Calculated properties

At the r2SCAN+D3(BJ)-ATM level, rhombohedral ScAlO3 in R3c, No. 161 shows a C13 of 100.8 GPa, a C33 of 264.3 GPa, a C44 of 111.4 GPa, an isotropic Poisson ratio (VRH) of 0.263, a longitudinal wave velocity of the polycrystalline aggregate of 9.181 km s⁻¹ and a shear sound speed (polycrystalline) of 5.205 km s⁻¹. Measurements on ScAlO3 (Pnma) find a longitudinal speed of sound of 9.25 km/s (polycrystal, bulk density 4.15 g/cm3) and a transverse speed of sound of 4.86 km/s (polycrystal, bulk density 4.15 g/cm3).

According to DFT (PBEsol), tetragonal NbP2 in I4/mmm, No. 139 (lattice fixed to that of NbAs2) has a C13 of 15.09 GPa, a C33 of 89.93 GPa, a C44 of 49.67 GPa, an isotropic Poisson ratio (VRH) of 0.120, a longitudinal wave velocity of the polycrystalline aggregate of 5.391 km s⁻¹ and a shear sound speed (polycrystalline) of 3.542 km s⁻¹.

According to DFT (PBE), tetragonal GaBi in P4/mmm, No. 123 has a C13 of 40.47 GPa, a C33 of 39.55 GPa, a C44 of 10.03 GPa, an isotropic Poisson ratio (VRH) of 0.408, a longitudinal wave velocity of the polycrystalline aggregate of 2.469 km s⁻¹ and a shear sound speed (polycrystalline) of 0.975 km s⁻¹.

At the DFT (PBEsol) level, rhombohedral Mg3Al2O6 in R3m, No. 160 shows a C13 of 96.62 GPa, a C33 of 283.4 GPa, a C44 of 52.26 GPa, an isotropic Poisson ratio (VRH) of 0.347, a longitudinal wave velocity of the polycrystalline aggregate of 8.566 km s⁻¹ and a shear sound speed (polycrystalline) of 4.149 km s⁻¹.

According to rev-vdW-DF2, hexagonal WMo3Se2Te6 in P-6m2, No. 187 has a C13 of 11.72 GPa, a C33 of 47.74 GPa, a C44 of 18.79 GPa and an isotropic Poisson ratio (VRH) of 0.197.

According to DFT (PBEsol), trigonal CSi3 in P3m1, No. 156 has a C13 of 92.02 GPa, a C33 of 309.3 GPa and a C44 of 63.83 GPa.

According to DFT (PBEsol), CrMoN2 in P-3m1 has a C13 of 232.3 GPa, a C33 of 840.7 GPa and a C44 of 288.6 GPa.

According to DFT (PBEsol), tetragonal ThFe4Al8 in I4/mmm, No. 139 has a C13 of 56.81 GPa, a C33 of 304.0 GPa, a C44 of 76.61 GPa, a largest single-site spin moment (m_max) of 1.382 μ_B, an isotropic Poisson ratio (VRH) of 0.221 and a longitudinal wave velocity of the polycrystalline aggregate of 6.667 km s⁻¹. In the lab, ThFe4Al8 (I4/mmm) shows an ordered moment of 1 μB (powder, for Fe, 1.5 K, neutron diffraction).

At the DFT (PBEsol) level, trigonal PbSi3C4 in P3m1, No. 156 shows a C13 of 62.07 GPa, a C33 of 443.7 GPa and a C44 of 103.6 GPa.

At the DFT (r2SCAN) level, rhombohedral ZnSnO3 in R32, No. 155 shows a C13 of 114.6 GPa, a C33 of 268.9 GPa, a C44 of 57.84 GPa, an isotropic Poisson ratio (VRH) of 0.347, a longitudinal wave velocity of the polycrystalline aggregate of 6.203 km s⁻¹ and a shear sound speed (polycrystalline) of 3.001 km s⁻¹.

According to DFT (PBEsol), tetragonal RuRhAl2 in P4/mmm, No. 123 has a C13 of 140.8 GPa, a C33 of 371.7 GPa, a C44 of 124.0 GPa, an isotropic Poisson ratio (VRH) of 0.266, a longitudinal wave velocity of the polycrystalline aggregate of 6.806 km s⁻¹ and a shear sound speed (polycrystalline) of 3.845 km s⁻¹.

According to PBE+U+D3, rhombohedral AuCu3OS in R3m, No. 160 (remark: doubtful: it relaxed to a cell whose proportions differ from the given one's by over 8%) has a C13 of 75.95 GPa, a C33 of 78.73 GPa, a C44 of 2.90 GPa, an isotropic Poisson ratio (VRH) of 0.473, a longitudinal wave velocity of the polycrystalline aggregate of 3.625 km s⁻¹ and a shear sound speed (polycrystalline) of 0.823 km s⁻¹.

According to DFT (PBE), hexagonal NbP in P6_3/mmc, No. 194 has a C13 of 143.3 GPa, a C33 of 253.7 GPa, a C44 of 80.68 GPa, an isotropic Poisson ratio (VRH) of 0.335, a longitudinal wave velocity of the polycrystalline aggregate of 6.377 km s⁻¹ and a shear sound speed (polycrystalline) of 3.176 km s⁻¹.

At the DFT (PBE) level, hexagonal close-packed Al shows a C13 of 53.35 GPa, a C33 of 107.4 GPa, a C44 of 10.05 GPa, an isotropic Poisson ratio (VRH) of 0.379, a longitudinal wave velocity of the polycrystalline aggregate of 6.217 km s⁻¹ and a shear sound speed (polycrystalline) of 2.748 km s⁻¹. In experiments on Al (Fm-3m), the Poisson's ratio is 0.33 (cast), the longitudinal speed of sound is 6.4 km/s (isotropic material) and the transverse speed of sound is 3.13 km/s (polycrystal, commercial purity foil, ultrasonic velocity).

According to DFT (PBEsol), tetragonal TaVC2 in P4/mmm, No. 123 has a C13 of 122.2 GPa, a C33 of 732.1 GPa, a C44 of 185.7 GPa, an isotropic Poisson ratio (VRH) of 0.220, a longitudinal wave velocity of the polycrystalline aggregate of 7.699 km s⁻¹ and a shear sound speed (polycrystalline) of 4.613 km s⁻¹.

At the DFT (PBEsol) level, trigonal Tl2MoO6 in P-31m, No. 162 shows a C13 of 120.9 GPa, a C33 of 211.9 GPa, a C44 of 52.71 GPa, an isotropic Poisson ratio (VRH) of 0.346, a longitudinal wave velocity of the polycrystalline aggregate of 5.234 km s⁻¹ and a shear sound speed (polycrystalline) of 2.540 km s⁻¹.